According to PET-OMAD-S (machine-learned potential), KYCu10 (P6/mmm) has a polycrystalline shear modulus in the Voigt-Reuss-Hill approximation of 42.25 GPa, a VRH Young's modulus of 110.8 GPa, an elastic stiffness constant C11 of 142.6 GPa, an elastic stiffness constant C12 of 67.34 GPa, an elastic stiffness constant C13 of 72.04 GPa and an elastic stiffness constant C33 of 179.8 GPa.

At the PET-OMAD-S (machine-learned potential) level, ordered Si0.5Ge0.5 (Imm2) shows a polycrystalline shear modulus in the Voigt-Reuss-Hill approximation of 45.20 GPa and a VRH Young's modulus of 113.3 GPa.

According to MACE-MPA-0+D3(BJ) (machine-learned potential), Hg3S2Se (C2) has a polycrystalline shear modulus in the Voigt-Reuss-Hill approximation of 13.53 GPa, a VRH Young's modulus of 34.54 GPa, a Poisson's ratio νH in the Hill approximation of 0.276, a polycrystalline longitudinal sound velocity of 2.296 km/s, a polycrystalline shear wave velocity of 1.277 km/s and a Debye temperature ΘD from the average sound velocity of 145.1 K.

At the MACE-MPA-0 (machine-learned potential) level, CoCu3Al3 (Imm2) shows a polycrystalline shear modulus in the Voigt-Reuss-Hill approximation of 43.58 GPa, a VRH Young's modulus of 116.7 GPa, a Poisson's ratio νH in the Hill approximation of 0.339, a polycrystalline longitudinal sound velocity of 5.395 km/s, a polycrystalline shear wave velocity of 2.666 km/s and a Debye temperature ΘD from the average sound velocity of 381.0 K.

At the PET-OMat-S (machine-learned potential) level, CoPtCuNi (P4mm) shows a polycrystalline shear modulus in the Voigt-Reuss-Hill approximation of 84.70 GPa, a VRH Young's modulus of 220.6 GPa, an elastic stiffness constant C11 of 328.4 GPa, an elastic stiffness constant C12 of 102.9 GPa, an elastic stiffness constant C13 of 153.0 GPa and an elastic stiffness constant C33 of 214.3 GPa.

According to GFN1-xTB (tight binding), Ga2In3P3As2 (Imm2) has a polycrystalline shear modulus in the Voigt-Reuss-Hill approximation of 27.27 GPa and a VRH Young's modulus of 71.81 GPa.

According to MACE-MPA-0 (machine-learned potential), MoFe6Co (P-6m2) has a polycrystalline shear modulus in the Voigt-Reuss-Hill approximation of 13.83 GPa, a VRH Young's modulus of 39.26 GPa, an elastic stiffness constant C11 of 122.7 GPa, an elastic stiffness constant C12 of 121.5 GPa, an elastic stiffness constant C13 of 21.08 GPa and an elastic stiffness constant C33 of 161.5 GPa.

According to EAM (force field), Fe2CoPd3Ni2 (Pmmm) has a polycrystalline shear modulus in the Voigt-Reuss-Hill approximation of 50.09 GPa and a VRH Young's modulus of 136.1 GPa.

According to EAM (force field), B2 CoTi has a polycrystalline shear modulus in the Voigt-Reuss-Hill approximation of 29.99 GPa, a VRH Young's modulus of 83.49 GPa, an elastic stiffness constant C11 of 132.6 GPa, an elastic stiffness constant C12 of 127.3 GPa, an elastic stiffness constant C44 of 87.65 GPa and a Poisson's ratio νH in the Hill approximation of 0.392. Measurements on it find a shear modulus of 54 GPa, a Young's modulus of 143 GPa, a C11 of 203 GPa (rectangular parallelepiped resonance), a C12 of 129 GPa (rectangular parallelepiped resonance) and a C44 of 68 GPa (rectangular parallelepiped resonance).

According to rev-vdW-DF2, NiBr2 (P-3m1) has a polycrystalline shear modulus in the Voigt-Reuss-Hill approximation of 14.86 GPa, a VRH Young's modulus of 37.76 GPa, an elastic stiffness constant C11 of 85.66 GPa, an elastic stiffness constant C12 of 24.97 GPa, an elastic stiffness constant C13 of 10.70 GPa and an elastic stiffness constant C33 of 26.95 GPa.

According to SevenNet-0 (machine-learned potential), Ti4V2CN (P-3m1) has a polycrystalline shear modulus in the Voigt-Reuss-Hill approximation of 46.86 GPa, a VRH Young's modulus of 127.7 GPa, an elastic stiffness constant C11 of 241.3 GPa, an elastic stiffness constant C12 of 121.4 GPa, an elastic stiffness constant C13 of 101.0 GPa and an elastic stiffness constant C33 of 261.1 GPa.

At the SevenNet-0 (machine-learned potential) level, W2VSi6 (Fmmm) shows a polycrystalline shear modulus in the Voigt-Reuss-Hill approximation of 72.48 GPa and a VRH Young's modulus of 195.8 GPa.

According to PET-OMAD-S (machine-learned potential), ordered Mg3P1.5As0.5 (R-3m) has a polycrystalline shear modulus in the Voigt-Reuss-Hill approximation of 40.02 GPa, a VRH Young's modulus of 97.38 GPa, an elastic stiffness constant C11 of 112.6 GPa, an elastic stiffness constant C12 of 30.32 GPa, an elastic stiffness constant C13 of 32.53 GPa and an elastic stiffness constant C33 of 100.0 GPa.

According to r²SCAN+D3(BJ), ilmenite-type MgSnO3 (R-3) has a polycrystalline shear modulus in the Voigt-Reuss-Hill approximation of 86.81 GPa, a VRH Young's modulus of 221.4 GPa, an elastic stiffness constant C11 of 313.6 GPa, an elastic stiffness constant C12 of 132.3 GPa and an elastic stiffness constant C13 of 88.33 GPa.

At the PBE level, NaLiV2O4 (P-3m1) (cell parameters taken from NaLiNb2O4) shows a polycrystalline shear modulus in the Voigt-Reuss-Hill approximation of 68.18 GPa, a VRH Young's modulus of 159.2 GPa, an elastic stiffness constant C11 of 225.7 GPa, an elastic stiffness constant C12 of 50.03 GPa and an elastic stiffness constant C13 of -5.86 GPa.

At the PET-OMat-S (machine-learned potential) level, In2AlP2Sb (Imm2) shows a polycrystalline shear modulus in the Voigt-Reuss-Hill approximation of 28.27 GPa, a VRH Young's modulus of 72.27 GPa, a Poisson's ratio νH in the Hill approximation of 0.278, an empirically estimated Vickers hardness of 4.268 GPa, a polycrystalline longitudinal sound velocity of 4.555 km/s and a polycrystalline shear wave velocity of 2.525 km/s.

According to MACE-MPA-0 (machine-learned potential), FeCo (Pm-3m) (cell parameters taken from BeCo) has a polycrystalline shear modulus in the Voigt-Reuss-Hill approximation of 179.4 GPa, a VRH Young's modulus of 468.2 GPa, an elastic stiffness constant C11 of 468.2 GPa, an elastic stiffness constant C12 of 365.2 GPa, an elastic stiffness constant C44 of 385.0 GPa and a Poisson's ratio νH in the Hill approximation of 0.305.

At the MACE-MPA-0 (machine-learned potential) level, ordered Mg0.2Zn0.8O (R3m) shows a polycrystalline shear modulus in the Voigt-Reuss-Hill approximation of 43.23 GPa, a VRH Young's modulus of 116.5 GPa, an elastic stiffness constant C11 of 202.6 GPa, an elastic stiffness constant C12 of 97.64 GPa, an elastic stiffness constant C13 of 81.87 GPa and an elastic stiffness constant C33 of 214.8 GPa.

According to PET-MAD-S 1.6 (machine-learned potential), Al8P3As2Sb3 (P3m1) has a polycrystalline shear modulus in the Voigt-Reuss-Hill approximation of 35.76 GPa, a VRH Young's modulus of 90.66 GPa, an elastic stiffness constant C11 of 113.2 GPa, an elastic stiffness constant C12 of 44.11 GPa, an elastic stiffness constant C13 of 32.46 GPa and an elastic stiffness constant C33 of 141.7 GPa.

According to rigid-ion Morse (force field), MgNiO2 (P-3m1) has a polycrystalline shear modulus in the Voigt-Reuss-Hill approximation of 108.0 GPa, a VRH Young's modulus of 270.2 GPa, a largest normal-mode wavenumber at the simulation cell's Brillouin-zone center of 718.9 cm-1, an E − E(P3m1 ordering) of 0.056 meV per atom, a Poisson's ratio νH in the Hill approximation of 0.250 and a polycrystalline longitudinal sound velocity of 7.974 km/s.

At the SevenNet-l3i5 (machine-learned potential) level, PtAgCu4 (Pm) shows a polycrystalline shear modulus in the Voigt-Reuss-Hill approximation of 41.42 GPa and a VRH Young's modulus of 114.2 GPa.

According to PET-OMat-S+D3(BJ) (machine-learned potential), ordered In0.5Ga0.5Se (R3m) has a polycrystalline shear modulus in the Voigt-Reuss-Hill approximation of 16.13 GPa, a VRH Young's modulus of 40.91 GPa, an elastic stiffness constant C11 of 74.24 GPa, an elastic stiffness constant C12 of 24.25 GPa, an elastic stiffness constant C13 of 12.21 GPa and an elastic stiffness constant C33 of 37.89 GPa.

At the PET-OMAD-S (machine-learned potential) level, PbSi7C8 (R3m) shows a polycrystalline shear modulus in the Voigt-Reuss-Hill approximation of 141.5 GPa, a VRH Young's modulus of 341.4 GPa, an elastic stiffness constant C11 of 408.1 GPa, an elastic stiffness constant C12 of 106.4 GPa, an elastic stiffness constant C13 of 62.79 GPa and an elastic stiffness constant C33 of 464.6 GPa.

At the GFN1-xTB (tight binding) level, Al4SbAs2P (P-42m) shows a polycrystalline shear modulus in the Voigt-Reuss-Hill approximation of 22.74 GPa, a VRH Young's modulus of 61.57 GPa, an elastic stiffness constant C11 of 93.45 GPa, an elastic stiffness constant C12 of 57.64 GPa, an elastic stiffness constant C13 of 58.85 GPa and an elastic stiffness constant C33 of 95.76 GPa.

At the PBE level, ordered Ge0.75Si0.25 (P-4m2) shows a polycrystalline shear modulus in the Voigt-Reuss-Hill approximation of 50.57 GPa, a VRH Young's modulus of 121.4 GPa, an elastic stiffness constant C11 of 141.9 GPa, an elastic stiffness constant C12 of 19.01 GPa and an elastic stiffness constant C13 of 42.19 GPa.

At the PBE level, Ga3P2As (Imm2) shows a polycrystalline shear modulus in the Voigt-Reuss-Hill approximation of 47.43 GPa, a VRH Young's modulus of 116.4 GPa, a Poisson's ratio νH in the Hill approximation of 0.227, an empirically estimated Vickers hardness of 7.161 GPa and a polycrystalline longitudinal sound velocity of 5.523 km/s.

At the MACE-MPA-0 (machine-learned potential) level, Mn4Ni3Pd (Im-3m) shows a polycrystalline shear modulus in the Voigt-Reuss-Hill approximation of 60.49 GPa, a VRH Young's modulus of 161.5 GPa, a largest normal-mode wavenumber at the simulation cell's Brillouin-zone center of 282.1 cm-1 and a Poisson's ratio νH in the Hill approximation of 0.335.

According to PET-MAD-S 1.6 (machine-learned potential), InGa3N2Sb2 (R3m) has a polycrystalline shear modulus in the Voigt-Reuss-Hill approximation of 22.40 GPa, a VRH Young's modulus of 60.87 GPa, an elastic stiffness constant C11 of 88.95 GPa, an elastic stiffness constant C12 of 58.84 GPa, an elastic stiffness constant C13 of 53.54 GPa and an elastic stiffness constant C33 of 148.7 GPa.

At the SevenNet-0 (machine-learned potential) level, MnZn4 (Im-3m) (remark: not the ground state) shows a polycrystalline shear modulus in the Voigt-Reuss-Hill approximation of 30.38 GPa, a VRH Young's modulus of 81.26 GPa, a largest normal-mode wavenumber at the simulation cell's Brillouin-zone center of 260.1 cm-1, a Poisson's ratio νH in the Hill approximation of 0.337, a polycrystalline longitudinal sound velocity of 4.516 km/s and a polycrystalline shear wave velocity of 2.237 km/s.

At the PET-OMAD-S (machine-learned potential) level, NbTi3Si4 (Pm) shows a polycrystalline shear modulus in the Voigt-Reuss-Hill approximation of 100.2 GPa and a VRH Young's modulus of 246.3 GPa.

According to PET-OMat-S (machine-learned potential), dhcp Al (P63/mmc) has a polycrystalline shear modulus in the Voigt-Reuss-Hill approximation of 26.95 GPa, a VRH Young's modulus of 72.38 GPa and a ΔE vs. FCC of 14.69 meV per atom. As measured, Al (Fm-3m) has a shear modulus of 27 GPa (99.5% pure) and a Young's modulus of 68.9 GPa (wire).

According to EAM (force field), NiFe (Pm-3m) (remark: doubtful: the cell is unstable against strain in DFT) has a polycrystalline shear modulus in the Voigt-Reuss-Hill approximation of 40.91 GPa, a VRH Young's modulus of 111.1 GPa, an elastic stiffness constant C11 of 139.8 GPa, an elastic stiffness constant C12 of 125.2 GPa, an elastic stiffness constant C44 of 103.9 GPa and a Poisson's ratio νH in the Hill approximation of 0.358.